Computed values

At the DFT (r2SCAN) level, pyrochlore Tb2Zr2O7 shows a volume per atom of 13.2 A^3/atom.
According to PBE0, calcium scandium fluoride (Ca7ScF16) in Fm-3m has a volume per atom of 13.4 A^3/atom.
According to DFT (r2SCAN), RbVO3 in Pbcm has a volume per atom of 17.2 A^3/atom. Experiment gives it a volume of 17.18 Å³/atom (diffraction).
At the r2SCANh level, CaLaFeMoO6 in Pc shows a volume per atom of 12.0 A^3/atom.